{"formula": "InGa6N7", "sg": "R3", "xc": "DFT-r2SCAN", "volume [Å³ per atom]": 11.9}
{"formula": "CaSnTeO6", "sg": "P312", "case": "+3% uniaxial strain along [1-100], other dimensions held", "xc": "SG4", "hole mass (harmonic mean over directions) [m_e]": 3.566, "energy relative to the unstrained cell [meV/atom]": 7.945, "uniaxial stress, positive in tension [GPa]": 6.557}
{"formula": "C16H8Br2As2O2", "sg": "P2_1/c", "xc": "DFT (LDA)", "remark": "doubtful: the cells may differ in a second way, such as a distortion that only some of them made, so their differences needn't come from the stated change", "mean electron mass [electron masses]": 4.14}
{"formula": "AsBiCuRb5", "sg": "R3m", "xc": "DFT-r2SCAN", "mean electron mass [electron masses]": 0.19}
{"formula": "ordered Ba3ZnGa0.5In1.5", "sg": "Immm", "xc": "optB88-vdW", "remark": "doubtful: it includes the strain energy of another functional's geometry", "energy of formation [eV per atom]": -0.42}
{"formula": "InMn4Zr", "sg": "F-43m", "case": "noncollinear tetrahedral spin configuration", "xc": "HSEsol", "net moment [μB per atom]": 0.00}
{"formula": "BaCu3O4", "sg": "Cmmm", "case": "uniaxially strained by +2.25% along [001], zero transverse strain", "xc": "DFT-r2SCAN", "remark": "doubtful", "net moment [μB per atom]": 0.00}
{"formula": "Ag3Al4Ir6Rh3", "sg": "Cm", "case": "at p = 8 GPa", "xc": "DFT-r2SCAN", "volume [Å³ per atom]": 14.1}
{"formula": "UV2", "sg": "Fd-3m", "xc": "DFT-PBEsol", "density of states within about 0.2 eV of the Fermi level [states/eV per atom]": 1.942, "shear modulus (Hill average) [GPa]": 46.59, "Young's modulus (Hill average) [GPa]": 127.5, "Poisson's ratio (Hill average)": 0.368, "longitudinal speed of sound in a polycrystal [km/s]": 4.289, "transverse speed of sound in a polycrystal [km/s]": 1.962}
{"formula": "Zn5Hg2Se7", "sg": "R3m", "xc": "DFT-HSE06", "calculated band gap [eV]": 1.05}
{"formula": "BeSe (beryllium selenide)", "sg": "P-3m1", "xc": "DFT (LDA)", "bulk modulus [GPa]": 37, "experimental value": "BeSe (zinc blende (B3), F-43m): bulk modulus = 92.2 GPa (powder, 300 K)"}
{"formula": "Cr2FeNi2Pt", "sg": "P4mm", "xc": "PBEsol+SOC", "net moment [μB per atom]": 0.54}
{"formula": "C8O4Se2", "sg": "Pnnm", "xc": "N12", "calculated band gap [eV]": 1.35}
{"formula": "Zr4CrC2N3", "sg": "I4mm", "xc": "HSEsol", "remark": "not the ground state; doubtful", "volume [Å³ per atom]": 11.6}
{"formula": "AsITe", "sg": "P3m1", "xc": "vdW-DF3-opt1", "hole mass (harmonic mean over directions) [m_e]": 0.402, "shear modulus (Hill average) [GPa]": 17.05, "Young's modulus (Hill average) [GPa]": 42.38, "elastic constant C11 [GPa]": 69.90, "elastic constant C12 [GPa]": 18.37}
{"formula": "Cd2ZnTe3", "sg": "P3m1", "xc": "DFT (LDA)", "calculated band gap [eV]": 0.68}